First-principles data

1. PdNi3 [P4/mmm], -1.2% uniaxial strain along [110]: GGA-PBE volume per atom 12 Å³/atom
2. SnMgO2, sheet, +1% biaxial strain in its plane: r²SCAN average distance from each atom to its closest neighbor 1.997 Å, separation of the outermost nuclei along the surface normal 6.716 Å, minimum distance from O to its nearest neighbors 1.931 Å, longest O bond length in the first coordination shell 2.846 Å
3. TlAsF6 [No. 148]: GGA-PBE conduction-band effective mass 0.93 mₑ
4. IrCu2 [No. 139]: GGA-PBE D(E) averaged from about 0.2 eV below to about 0.2 eV above EF 0.904 states/eV per atom, average vF 3.727 10⁵ m/s
5. AlInO3 [No. 161]: PET-OMAD-S (machine-learned potential) volume per atom 10 Å³/atom
6. Ni4GeSi3 [No. 146], +1% biaxial strain in the (0001) plane: MACE-MPA-0 (machine-learned potential) strain energy 1.626 meV per atom, average in-plane stress (σxx + σyy)/2 (tensile > 0) 2.196 GPa
7. C14 TiCr2 [P63/mmc]: GGA-PBEsol D(E) averaged from about 0.4 eV below to about 0.4 eV above EF 0.757 states/eV per atom
8. MgCdHf2O6 [No. 146], +2.25% shear strain between [0001] and [11-20]: PBE0@PBE theoretical VBM–CBM gap 6.0 eV
9. WO3 [No. 63]: MACE-MPA-0 (machine-learned potential) volume per atom 14 Å³/atom [expt.: WO3 (P21/c): volume = 13.24 Å³/atom (diffraction)]
10. Tl2InGaSe4 [No. 121], +4.5% uniaxial strain along [001]: GGA-PBE volume per atom 29 Å³/atom
11. ZrSiN2O [No. 8], on the lattice of GeSiN2O: GGA-PBE average distance from each atom to its closest neighbor 1.771 Å, mean bond length between the Zr site and its 4 nearest neighbours 2.019 Å
12. CoPO4 [No. 152]: PET-OMat-S (machine-learned potential) lowest optical phonon frequency at Γ (imaginary shown as negative) 42.85 cm⁻¹
13. YAgOSe [No. 160], at 4 GPa: GGA-PBE theoretical minimum direct energy gap 0.673 eV
14. Si3Ge [No. 115]: MACE-MPA-0 (machine-learned potential) G_VRH 45.68 GPa, modulus of elasticity (Hill average) 115.1 GPa, elastic tensor component C11 150.8 GPa, elastic tensor component C12 28.04 GPa, elastic tensor component C13 59.97 GPa, elastic tensor component C33 122.3 GPa
15. MoReS2Se2 [P-6m2]: PBE+D3(BJ)+SOC theoretical VBM–CBM gap 0.0 eV
16. 4H-SiC, +1% biaxial strain in the (11-20) plane: EDIP (force field) volume per atom 11 Å³/atom [expt.: unstrained SiC (51-layer polytype, R3m): volume = 10.34 Å³/atom (diffraction)]
17. ZnTeO4 [No. 216]: MACE-MPA-0+D3(BJ) (machine-learned potential) G_VRH 5.97 GPa, modulus of elasticity (Hill average) 17.25 GPa, elastic tensor component C11 58.27 GPa, elastic tensor component C12 50.67 GPa, elastic tensor component C44 8.07 GPa, VRH Poisson's ratio 0.446
18. Ba2BiTaO6 [R-3], +1% biaxial strain in the (0001) plane: PBE0@PBE theoretical minimum direct energy gap 4.434 eV [expt.: Ba2BiTaO6 (R-3): band gap = 3.2 eV (film, 40 nm, optical absorption)]
19. wurtzite BP [P63mc]: HSE theoretical minimum direct energy gap 3.669 eV [expt.: BP (F-43m): smallest direct gap = 4.25 eV (film, photo- and electroreflectance)]
20. rock-salt ZrN [No. 225], -3% biaxial strain in the (001) plane: GGA-PBE crystallographic density Dx 7.555 g/cm3, average distance from each atom to its closest neighbor 2.229 Å, minimum distance from Zr to its nearest neighbors 2.229 Å, longest Zr bond length in the first coordination shell 2.327 Å, strain perpendicular to the (001) plane 1.271 % [expt.: unstrained ZrN (B1, Fm-3m): density = 7.3 g/cm³ (X-ray)]
21. TiNb [No. 221]: WC volume per atom 17 Å³/atom
22. MoGeSi [No. 107], +2% biaxial strain in the (001) plane: GGA-PBE volume per atom 15 Å³/atom
23. Na2TaNbO6 [No. 146]: GGA-PBE conduction-band effective mass 0.73 mₑ
24. NaMgP [No. 186], +1.5% biaxial strain in the (0001) plane: PET-MAD-S 1.6 (machine-learned potential) volume per atom 26 Å³/atom
25. HfSTe [No. 156], +2% uniaxial strain along [11-20]: PBE+D3(BJ) average strain perpendicular to the loading direction -0.369 %
26. B4 MgO: MACE-MPA-0 (machine-learned potential) lowest optical phonon frequency at Γ (imaginary shown as negative) 179.7 cm⁻¹
27. CuPt-ordered InGaP2 [R3m]: GGA-PBEsol conduction-band effective mass 0.08 mₑ [expt.: InGaP2 (partially ordered, R3m): electron mass = 0.08 m_e (film, from linear shift of interface free-electron to acceptor line in GaAs/InGaP2 heterostructure, magneto-photoluminescence)]
28. InGaMgO4 [No. 160]: SevenNet-l3i5+D3(BJ) (machine-learned potential) volume per atom 12 Å³/atom
29. TaNb2AsO10 [No. 6]: GLLB-SC conduction-band effective mass 1.23 mₑ
30. monoclinic ZrO2 [P21/c], -2% uniaxial strain along [001]: DFT-LDA lattice constant a 5.086 Å, cell length b 5.223 Å, unit cell dimension c 5.139 Å, crystallographic density Dx 6.068 g/cm3, average distance from each atom to its closest neighbor 2.069 Å, minimum distance from Zr to its nearest neighbors 2.039 Å [expt.: ZrO2 (P21/c): a = 5.148, b = 5.203, c = 5.316 Å (on the paper's own axes); unstrained ZrO2 (monoclinic baddeleyite, P21/c): density = 5850 kg/m³ (298 K)]
31. BAl3Sb4 [No. 25]: GGA-PBEsol D(E) averaged from about 0.2 eV below to about 0.2 eV above EF 0.271 states/eV per atom
32. B2 AlPd, +1.6% uniaxial strain along [110], other dimensions held: PET-OMAD-S (machine-learned potential) (remark: without LO-TO splitting) highest phonon wavenumber at q = 0 (without LO–TO splitting) 238 cm⁻¹